Calculated properties

Measurements on MgCaSi (Pnma) find a volume of 22.93 Å³/atom (296 K, diffraction). At the PBE level, MgCaSi in Pnma, no. 62 shows a volume of 22.9 Å³ per atom.
At the MACE-MPA-0 (machine-learned potential) level, SrGeO3 in R32, no. 155 (at 20 GPa) shows a lowest optical phonon at the zone centre (negative if imaginary) of -67.59 cm⁻¹.
At the WC level, wurtzite AlP in P63mc (-3.6% biaxial strain in the (11-20) plane) shows a hole mass (harmonic mean over directions) of 0.390 m_e, an energy relative to the unstrained cell of 27.32 meV/atom and a mean in-plane stress, positive in tension of -5.725 GPa.
At the PBEsol level, SnGe in C2/m (+3% biaxial strain in the (010) plane) shows a longest distance from Sn to its first shell of neighbours of 3.455 Å and a strain normal to the (010) plane of -4.708 %.
At the PBE+D4 level, Ga2AlNAs2 in I-4m2 shows a volume of 18.6 Å³ per atom.
At the PBE level, ZnCdO2 in R3m, no. 160 (+1% biaxial strain in the (0001) plane) (remark: doubtful: the gap is so narrow that the bands may be crossed or inverted) shows a calculated smallest direct gap of 0.026 eV.
At the PBEsol level, BiO2 in Fm-3m, no. 225 shows a lattice constant a of 5.439 Å, a density of 9.948 g/cm³ and a mean distance to the nearest neighbour of 2.355 Å.
At the SevenNet-l3i5 (machine-learned potential) level, Ge2ZrTiO6 in P4/mmm, no. 123 shows a formation energy of -1.93 eV per atom.
According to PBEsol, a sheet of TaHf2S2Se4 (-0.75% biaxial strain in its plane) has a calculated band gap of 0.00 eV.
At the RPBE level, La2AgZnSb4 in P-4m2 (-2% biaxial strain in the (001) plane) shows a density of states within about 0.2 eV of the Fermi level of 0.220 states/eV per atom, an energy relative to the unstrained cell of 7.091 meV/atom and a mean in-plane stress, positive in tension of -2.075 GPa.
According to r2SCAN, Si in C2/m (+3.6% uniaxial strain along [100]) has a lowest optical phonon at the zone centre (negative if imaginary) of 100.5 cm⁻¹.
According to WC, GeSiP2 in Cm, no. 8 has a density of states within about 0.2 eV of the Fermi level of 0.193 states/eV per atom and a mean Fermi velocity of 13.11 10⁵ m/s.
At the PET-MAD-S 1.6+D3(BJ) (machine-learned potential) level, In4Te2SeS in P3m1, no. 156 (+1.5% biaxial strain in the (0001) plane) shows a volume of 32.2 Å³ per atom.
At the TPSS level, LiAg in Pm-3m (on the lattice of MgAg) shows a calculated band gap of 0.00 eV.
According to HSE06@PBE, a sheet of SnZnO2 has a calculated band gap of 2.08 eV.
Measurements on NbC (Fm-3m) find a volume of 11.16 Å³/atom (diffraction). According to PW91, rock-salt NbC in Fm-3m, no. 225 has a volume of 11.3 Å³ per atom.